With r2SCAN, we obtain for Zr substituting for Hf in HfVSi (P4/nmm) (12.5% Zr) an electronic DOS in a window of about ±0.4 eV centered on the Fermi energy of 0.447 states/eV per atom.
With r2SCAN+D3(BJ), we obtain for Mg₃ICl₅ (P31m) a G_VRH of 10.59 GPa, a polycrystalline Young's modulus (Hill) of 26.95 GPa, a mixing energy relative to MgI₂ and MgCl₂ in the P3̄m1 structure of 23.02 meV per atom and an isotropic Poisson ratio (VRH) of 0.273.
With PBEsol, we obtain for a neutral interstitial H atom (Hᵢ) in β-tin elemental silicon (32-atom supercell) (remark: doubtful: the k-mesh, or the interpolation on it, may be too coarse) an electronic DOS in a window of about ±0.4 eV centered on the Fermi energy of 0.385 states/eV per atom.
Calculations on a neutral Ir antisite on the Si site (IrSi) (next to 6 Ir and 3 Ti) in Ti₃Ir₃GeSi₂ (P3) (27-atom supercell, referenced to the pure elements) with PBEsol yield a formation energy E_f of 1.7 eV.
With PET-OMat-S (machine-learned potential), we obtain for alpha-cobalt metal(0001) surface (P6₃/mmc) (slab thickness = 5.9 Å) a surface energy γ of 2.1 J m-2. In the lab, Co (β (HCP), P63/mmc) shows a mean surface energy of 2.1 J/m².
Calculations on ordered Zr₀.₂Ti₀.₈N(100) surface (C2/m) (slab thickness = 4.4 Å) with PBEsol yield a surface energy γ of 3.0 J m-2.
Calculations on CoAgAl₂(110) surface (P4/mmm) (slab thickness = 8.1 Å) with PBE yield a net magnetic moment μ of 0.0 μB/atom.
With LDA, we obtain for a neutral missing Si atom (VSi) (4-fold site) in Si₂CGe (R3m) (28-atom supercell) an electronic DOS in a window of about ±0.4 eV centered on the Fermi energy of 0.156 states/eV per atom.
Calculations on Se-site As (AsSe) in selenospinel CuRh₂Se₄ (As doping level: 3.12%) with PBE yield an electronic DOS in a window of about ±0.4 eV centered on the Fermi energy of 0.381 states/eV per atom.
Calculations on P-site Te (TeP) in ordered Ga₀.₅In₀.₅P (C2/m) (sublattice concentration 1/18) with SevenNet-l3i5 (machine-learned potential) yield a substitutional energy of -1.5 eV.
Calculations on the (11-20) surface of In3AsSb2 (P3m1) (9.0 Å film) with PBEsol yield a surface energy γ of 0.4 J m-2.
Calculations on ordered NiSe₀.₅Te₀.₅ (P4mm) with LDA yield a bulk modulus K of 68 GPa.
With LDA, we obtain for In substituting for Hg (site 2 of 3) in HgZnS2 (P3m1) (1 in 9) (remark: doubtful) a total magnetic moment per cell of 0.001 Bohr magnetons and a highest spin magnetic moment among all atomic sites of 0.000 Bohr magnetons.
With GFN1-xTB (tight binding), we obtain for Nb₅TeSeS₂ (Cm) an electronic DOS in a window of about ±0.4 eV centered on the Fermi energy of 1.528 states/eV per atom and a maximum zone-centre phonon frequency ω_max of the modelled cell of 274.1 1/cm.
Calculations on a neutral interstitial H atom (Hᵢ) in δ-molybdenum mononitride (P6₃mc) (32-atom supercell) with SCAN yield an electronic DOS in a window of about ±0.4 eV centered on the Fermi energy of 0.366 states/eV per atom.
Calculations on Hf4Ni4SiGe3 (P-43m) with MACE-MPA-0 (machine-learned potential) yield an E_f of -0.7 eV per atom.
Calculations on ordered PbS₀.₅Se₀.₅(112̄0) surface (P3m1) (slab thickness = 8.4 Å) with TPSS yield a valence band maximum below the vacuum level of 4.4 eV.
With SevenNet-l3i5 (machine-learned potential), we obtain for LaLuAl2O6 (R3) a mean atomic volume of 11 Å³ per atom.
Calculations on a sheet of GaTe (gallium monotelluride) with PBE yield a valence band maximum below the vacuum level of 5.3 eV.
With r2SCAN+SOC, we obtain for WZrSi₂(010) surface (Pmc2₁) (slab thickness = 10.0 Å) an E_vac − EF of 3.5 eV.
With r2SCAN, we obtain for beta-diplatinum silicide(101̄0) surface (slab thickness = 5.6 Å) an E_vac − EF of 5.2 eV. Measurements on Pt2Si (I4/mmm) find a work function of 5.6 eV.
With PET-OMat-S (machine-learned potential), we obtain for a neutral Si vacancy (10-fold site) in CoNiSi4 (R-3m) (24-atom cell, from the pure elements) a formation energy E_f of 2.0 eV.
With PBE, we obtain for MgLa₂TiO₆(010) surface (P2₁/c) (slab thickness = 5.6 Å) (remark: doubtful: it includes the strain energy of another functional's geometry) a surface energy γ of 1.0 J m-2.
With LDA, we obtain for a sheet of MoReS₄ (C2/m) (1L) an electronic DOS in a window of about ±0.2 eV centered on the Fermi energy of 0.507 states/eV per atom.
Calculations on BaSrTi2O6 (R3m) with SevenNet-l3i5 (machine-learned potential) yield a mean atomic volume of 13 Å³ per atom.
Calculations on a sheet of ordered GeS₀.₅Se₀.₅ (Pmc2₁) (1L) with LAK yield a calculated Eg^dir of 1.839 eV. Experiment gives bulk GeS0.5Se0.5 (alloy, Pnma) a smallest direct gap of 1.38 eV (polarised absorption and photoreflectance).
Calculations on ordered Hf₁.₅Ti₁.₅CN₂ (Cm) with r2SCAN yield an electronic DOS in a window of about ±0.4 eV centered on the Fermi energy of 0.296 states/eV per atom.
Calculations on PbHg₂SeTe₂ (Cm) with r2SCAN yield an E_f of -0.3 eV per atom.
With PBEsol, we obtain for MgPbHfTiO₆ (R3m) (remark: doubtful: it includes the strain energy of another functional's geometry) a mixing energy relative to Pb₂HfTiO₆ and Mg₂HfTiO₆ in the R3m structure of 12.49 meV per atom.
Calculations on SnGeSi(001) surface (C2/m) (slab thickness 10.7 Å, H-passivated) with PBEsol yield a conduction band minimum below the vacuum level of 4.0 eV.
Calculations on zinc-blende Si₀.₅Ge₀.₅(110) surface (F4̄3m) (slab thickness 7.9 Å, H-passivated) with HSE06@PBE yield a conduction band minimum below the vacuum level of 3.1 eV.
With LDA, we obtain for SrSnP (P4/nmm) an electronic DOS in a window of about ±0.2 eV centered on the Fermi energy of 0.265 states/eV per atom.